Calculated properties

At the HSE06@PBE level, Ba2H3NO6 (P-62m) (+2% uniaxial strain along [0001], other dimensions held) shows a theoretical band gap of 4.56 eV.
According to DFT (PBE), Ba$_{3}$SnTi$_{2}$O$_{9}$ (No. 123) (at a pressure of 16 GPa) has a volume of 12.5 Å³/atom.
At the r2SCAN+D3(BJ) level, WMoS3Se (Cm) shows a hole mass (harmonic mean over directions) of 0.757 m_e.
At the GLLB-SC level, Al3B5N8 (Cm) shows a theoretical band gap of 5.58 eV.
According to DFT (PBEsol), Co$_{4}$Cu (No. 8) (-2% axial strain in the [100] direction) has a volume of 10.5 Å³/atom.
According to DFT-LDA, Pb2HfTiO6 (P4/mmm) (remark: doubtful) has a mean electron mass of 0.73 m_e.
At the MACE-MPA-0 (machine-learned potential) level, HfTaSiGe (No. 6) shows a bulk modulus of 150 GPa.
According to PET-MAD-S 1.6+D3(BJ) (machine-learned potential), B$_{2}$NP (No. 187) has a shear modulus (Hill average) of 39.15 GPa, a Young's modulus (Hill average) of 103.6 GPa, an elastic constant C11 of 465.9 GPa, an elastic constant C12 of 235.5 GPa, an elastic constant C13 of -1.86 GPa and an elastic constant C33 of 39.86 GPa.
At the SevenNet-0 (machine-learned potential) level, ordered Mg$_{0.5}$Zn$_{0.5}$O (No. 156) (P3m1 ordering, 17% unlike pairs) shows a volume of 12.3 Å³/atom.
According to MACE-MPA-0+D3(BJ) (machine-learned potential), YSc$_{4}$In$_{2}$N$_{7}$ (No. 8) (+2.4% axial strain in the [010] direction) has an energy relative to the unstrained cell of 6.984 meV/atom and a uniaxial stress, positive in tension of 7.616 GPa.
According to r2SCAN+D3(BJ)-ATM, cesium hexafluorostannate(IV) (No. 225) has a static permittivity of 5.4.
According to PET-OMat-S (machine-learned potential), ordered GaP$_{0.25}$As$_{0.75}$ (No. 156) has an energy of formation of -0.34 eV/atom.
At the DFT (PBEsol) level, PbMgS$_{2}$ (No. 156) shows a volume of 27.7 Å³/atom.
At the DFT (PBEsol) level, ScGaN2 (P2/m) shows an energy of formation of -1.10 eV/atom.
At the r2SCAN+D3(BJ) level, Al$_{2}$Ge$_{4}$O$_{11}$ (No. 2) shows a volume of 13.4 Å³/atom.
Measurements on BaSrTi2O6 (alloy, Pm-3m) find a smallest direct gap of 3.96 eV (film, optical transmittance). At the DFT-LDA level, BST 50/50 (No. 123) (at a pressure of 3 GPa) shows a theoretical smallest direct gap of 1.910 eV.
In the lab, Os2Si3 (Pbcn) shows a volume of 13.74 Å³/atom (diffraction). At the PET-MAD-S 1.6 (machine-learned potential) level, osmium sesquisilicide (No. 60) shows a volume of 14.1 Å³/atom.
According to PET-OMat-S (machine-learned potential), W$_{2}$TiVO$_{8}$ (No. 47) (remark: doubtful: it relaxed to a cell whose proportions differ from the given one's by over 8%; without LO-TO splitting) has a top optical phonon of 881 cm-1.
According to DFT (PBEsol), Al$_{2}$NP (No. 160) has an elastic constant C44 of 48.22 GPa.
At the r2SCAN+rVV10 level, copper tantalum telluride (No. 215) shows a volume of 25.7 Å³/atom.
As measured, CsSbF6 (R-3) has a = 7.904, c = 8.261 Å (single crystal, single-crystal X-ray diffraction). At the DFT-LDA level, caesium hexafluoroantimonate (No. 148) shows a lattice constant a of 7.568 Å, a lattice constant c of 7.738 Å, a density of 4.785 g/cm³ and a mean distance to the nearest neighbour of 2.032 Å.
Experimentally, CuTaS3 (Pnma) has an optical gap of 1.0 eV (roughly, at an unstated temperature, by diffuse reflectance, on a powder). At the PBE0 level, CuTaS$_{3}$ (No. 62) (remark: doubtful: the step to a band edge, which was taken from another method's bands, may not hold here) shows a theoretical smallest direct gap of 1.844 eV.
Experiment gives GaP (F-43m) a hole mass of 0.67 m_e (300 K). According to DFT (PBE), gallium(III) phosphide (No. 166) has a hole mass (harmonic mean over directions) of 0.234 m_e.
At the r2SCAN+D3(BJ) level, antimony selenide iodide (No. 62) (+1% uniaxial deformation along [100], cell otherwise fixed) (remark: doubtful: it includes the strain energy of another functional's geometry) shows an energy relative to the unstrained cell of -1.839 meV/atom.